Computed values

WC-type vanadium(III) nitride(11$\bar{2}$0) slab, 4.1 Å film by GGA-PBEsol → computed band gap 0.00 eV; vs measured: bulk VN (NaCl type, Fm-3m): band gap = 0 eV (a metal, no gap)
hexagonal Y2O2S (P-3m1) by LDA → computed band gap 2.78 eV; vs measured: band gap = 4.6 eV
monoclinic Ir1 Ni1 Pt2 Si4 (#6) by GGA-PBE → computed band gap 0.00 eV
orthorhombic ordered Ta$_{0.5}$Nb$_{0.5}$WS$_4$ (#35) by r²SCAN → computed band gap 0.00 eV
Nb (Im-3m), (110) surface, 9.4 Å film by GGA-PBE → computed band gap 0.00 eV; vs measured: bulk Nb (Im-3m): band gap = 0 eV (a metal, no gap)
cubic Mg3 Ru2 (#213) by LDA → computed band gap 0.00 eV
Ge2ScSbTe5 (Cm), (010) surface, 11.9 Å film by r²SCAN → computed band gap 0.90 eV
orthorhombic ditantalum pentoxide(010) slab (#65), 19.7 Å film by RPBE → computed band gap 0.93 eV; vs measured: bulk Ta2O5 (phase not stated): band gap = 4.0 eV (approximate)
rhombohedral As1 Bi7 (#160) by GGA-PBEsol → computed band gap 0.00 eV
monoclinic Pd1 Pt1 Si2 (#11) by LDA → computed band gap 0.00 eV
hawleyite (cadmium monosulfide) by GGA-PBEsol → computed band gap 1.01 eV; vs measured: band gap = 2.5 eV (cubic, direct)
rhombohedral ordered CdSe$_{0.5}$Te$_{0.5}$ (#160) by HSE06@PBE → computed band gap 0.79 eV